First-principles data

Sc3GeS2 (space group P6322) / DFT (PBEsol) / volume: 18.4 Å³/atom
CuAlTe2 (space group I-42d) / DFT (PBEsol) / volume: 26.8 Å³/atom
BiAsO<sub>3</sub> (space group P2<sub>1</sub>/m, #11) / r2SCAN+rVV10 / volume: 14.0 Å³/atom
As2O5 (space group P21/c) / r2SCAN meta-GGA / volume: 11.4 Å³/atom [observed: As2O5 (P212121): volume = 12.07 Å³/atom (diffraction)]
La<sub>2</sub>Mn<sub>2</sub>Ni<sub>15</sub> (space group R-3m, #166) / r2SCAN meta-GGA / volume: 13.1 Å³/atom
NaYCo<sub>6</sub>F<sub>16</sub> (space group I422, #97) / r2SCAN+U / volume: 11.3 Å³/atom
RHO-type zeolite SiO<sub>2</sub> (space group Im-3m, #229) / BEEF-vdW / volume: 23.4 Å³/atom [observed: SiO2 (P3121): volume = 12.58 Å³/atom (diffraction)]
HfTiGa4 (space group I-4m2) / r2SCAN meta-GGA / volume: 16.3 Å³/atom
NaPd6O8 (space group Pm-3) / r2SCAN meta-GGA / volume: 11.8 Å³/atom
Y<sub>3</sub>Si<sub>2</sub> (space group P6<sub>3</sub>mc, #186) / r2SCAN meta-GGA / volume: 24.5 Å³/atom
Lu2RuAl3 (space group P63/mmc) / r2SCAN meta-GGA / volume: 18.2 Å³/atom
Sr<sub>16</sub>Ti<sub>15</sub>PoO<sub>48</sub> (space group P-1, #2) / HSE06 hybrid DFT / volume: 12.1 Å³/atom
Er<sub>6</sub>PtI<sub>10</sub> (space group P-1, #2), no spin / r2SCAN+rVV10 / volume: 36.4 Å³/atom
BaAl<sub>2</sub>Te<sub>4</sub> (space group Cccm, #66) / r2SCAN+rVV10 / volume: 35.2 Å³/atom [observed: BaAl2Te4 (P4/nbm): volume = 34.77 Å³/atom (diffraction)]
LaPdGa (space group Pnma) / r2SCAN meta-GGA / volume: 21.7 Å³/atom
Ta<sub>2</sub>O<sub>5</sub> (space group Pm-3m, #221) / HSE06 hybrid DFT / volume: 31.7 Å³/atom [observed: Ta2O5 (Pmmm): volume = 12.73 Å³/atom (diffraction)]